monoclinic Mo2MgO7 [P21/c, No. 14], neutral molybdenum vacancy (VMo), site 4e at 0.29 0.13 0.13, Mo-rich
functional: r2SCAN
E_form: 11.1 eV

triclinic SnCuF6 [P-1, No. 2]
functional: r2SCAN
calculated smallest direct band-gap energy E_g,dir: 1.24 eV
calculated band gap with SOC: 1.21 eV

(001) monoclinic ZnBa2Si2O7 surface [C2/c, No. 15], half a plane of ZnO termination above O
functional: r2SCAN
displacement of surface oxygen atoms away from the middle of the slab: -0.61 angstrom
displacement of surface zinc atoms away from the middle of the slab: -0.48 angstrom

(001) tetragonal FeCuCa2O3Se surface [P4/nmm, No. 129], half a plane of Cu termination above Se, from the bulk band edges
functional: HSE06
IP: 5.6 eV

(01-11) trigonal Sm2O2Se surface [P-3m1, No. 164], O termination above Sm
functional: r2SCAN
displacement of surface oxygen atoms away from the middle of the slab: -0.21 angstrom

(110) tetragonal Ca8Sb5Te surface [I-4, No. 82], half a plane of Te termination above Ca
functional: r2SCAN+rVV10
γ_avg: 0.88 J/m^2
azimuthally averaged mean surface stress (tensile > 0): -0.1 N/m

(10-1) monoclinic Sc6Sb5Se surface [C2/m, No. 12], Sc6Sb5Se termination above Sc6Sb5Se
functional: r2SCAN
tensile surface stress τ averaged over in-plane directions: 1.5 N/m

MgHg3S4 [P-43m], interstitial S
functional: HSE06
remark: further charges may be stable
(4+/2+) thermodynamic transition level above the valence band edge: 0.29 eV
(4+/2+) thermodynamic transition level below the conduction band edge: 1.08 eV
(2+/0) thermodynamic transition level above the valence band edge: 0.78 eV
(2+/0) thermodynamic transition level below the conduction band edge: 0.59 eV

baddeleyite (ZrO2), yttrium–magnesium defect pair (YZr–MgZr)
functional: HSE06
remark: the host may rearrange around Mg_Zr–Y_Zr(+2); the host may rearrange around Mg_Zr(+2); the host may rearrange around Y_Zr(+1)
association energy for Fermi level at the host's own trapped hole's level (positive means attraction): 0.74 eV

Ba4Bi3O10 [I4/mmm], (105) surface, ending in half a plane of Ba2O over O
functional: r2SCAN
displacement of surface oxygen atoms away from the middle of the slab: -0.43 angstrom

(010) orthorhombic Ti2Ge3Si surface [Pmma, No. 51], half a plane of TiGeSi termination above TiGe2
functional: r2SCAN
tensile surface stress τ averaged over in-plane directions: 2.1 N/m

(101) tetragonal Fe2DyGe2 surface [I4/mmm, No. 139], half a plane of Dy termination above Fe
functional: r2SCAN
tensile surface stress τ averaged over in-plane directions: -0.1 N/m

triclinic MoTe4Br [P-1, No. 2]
functional: r2SCAN+rVV10
energy per unit area required to peel a layer from the bulk: 18.8 meV/Å^2
exfoliation energy: 87 meV per atom
IE (monolayer): 5.31 eV

ScZrMoO6 [P42nm], (100) surface, ending in O over 2 O
functional: r2SCAN+U
occupied surface-state energy referenced to the valence band top: 0.65 eV
tensile surface stress τ averaged over in-plane directions: 0.9 N/m

β-Ga2O3, beryllium–beryllium defect pair (BeGa–BeGa)
functional: PBE0
association energy for Be_Ga× + Be_Ga× -> (Be_Ga-Be_Ga)× (positive means attraction): 0.05 eV
association energy for Be_Ga′ + Be_Ga× -> (Be_Ga-Be_Ga)′ (positive means attraction): 0.09 eV
association energy for Be_Ga′ + Be_Ga′ -> (Be_Ga-Be_Ga)′′ (positive means attraction): -0.31 eV

wollastonite (CaSiO3) [P-1, No. 2], calcium self-interstitial (Ca_i)
functional: r2SCAN with HSE06 band edges
remark: further charges may be stable
E_ZPL (hole capture, initial charge +1): 5.68 eV
reorganization energy for hole capture by the q = +1 defect: 1.35 eV
E_em (radiative h⁺ capture, initial charge +1): 4.33 eV
emission bandwidth at 300 K for hole capture by a center of charge +1: 0.73 eV

(130) orthorhombic AgLaBaSe3 surface [Cmcm, No. 63], Ag termination above BaSe
functional: r2SCAN+rVV10
surface energy σ: 0.6 J/m^2

Ta5N6 [P63/mcm], N and Ta on each other's sites, charge: 0
functional: r2SCAN
remark: ends as another defect, in which an exchanged atom lies far from the site that it was given
formation energy of a close antisite pair: 5.49 eV

Y3CuGeS7 [P63], Y vacancy, in the growth that favours it most
functional: r2SCAN with HSE06 band edges
remark: further charges may be stable
ΔH_f (E_F = E_VBM + E_g/2): 1.02 eV

(110) tetragonal InPd2Y2 surface [P4/mbm, No. 127], half a plane of Y termination above 2 In and, on the other side, half a plane of Y termination above Pd
functional: r2SCAN
γ_avg: 1.34 J/m^2
azimuthally averaged mean surface stress (tensile > 0): 1.0 N/m

2H-ScCuO2 [P63/mmc, No. 194]
functional: r2SCAN with HSE06 band edges
p-type Fermi-level pinning energy relative to the valence band maximum: -0.46 eV
n-type Fermi-level limit below the conduction band edge: 1.79 eV

AgCuS [Pnma], Sm on Ag's site
functional: r2SCAN with HSE06 band edges
remark: further charges may be stable; 4f levels left out
(2+/+) thermodynamic transition level above the valence band edge: 0.71 eV
(2+/+) thermodynamic transition level below the conduction band edge: 0.51 eV
(+/0) thermodynamic transition level above the valence band edge: 0.96 eV
(+/0) thermodynamic transition level below the conduction band edge: 0.26 eV

BaMgAsF [P4/nmm], C on As's site, in the growth that favours it most
functional: r2SCAN with HSE06 band edges
E_f(q = 0, E_F = E_VBM): 1.94 eV
E_f(q = -1, E_F = E_VBM): 3.13 eV

CuAl0.25Ga0.75Te2 [I-42d], random alloy
functional: HSE06
calculated band gap: 1.5 eV
experimental value: CuAl0.25Ga0.75Te2 (alloy, I-42d): band gap 1.34 eV (nanostructure)